Computed values

(110)-oriented tetragonal CoMoVTi surface (P4mm), film thickness 6.4 Å by HSE06 hybrid DFT => computed band gap 0.00 eV
(110)-oriented monoclinic Zr₃Sn₂Se₈ surface (C2/m), film thickness 13.3 Å by HISS => computed band gap 1.52 eV
(010)-oriented monoclinic ordered Hg₀.₅Zn₀.₅S₀.₇₅Se₀.₂₅ surface (Cm), film thickness 4.0 Å by HSE06 hybrid DFT => computed band gap 3.00 eV
(101)-oriented tetragonal Sn₄Pd surface (P4/nbm), film thickness 8.5 Å by HISS => computed band gap 0.00 eV
4Ha-TaSe₂, 2D sheet, 1-layer by rev-vdW-DF2 => computed band gap 0.00 eV; vs observed: bulk TaSe2 (P63/mmc): band gap = 0 eV (a metal, no gap)
trigonal AgPdV₂S₄ (P3̄m1) by PBEsol+DMFT => computed band gap 0.00 eV
CuYP, (112̄0)-oriented film, roughly 8 angstroms thick, using the ordered phase's crystallographic axes by TASK => computed band gap 0.00 eV
Fe3PtNi2 (P4/mmm), (110) surface, 7.3 Å film by HSE06 hybrid DFT => computed band gap 0.00 eV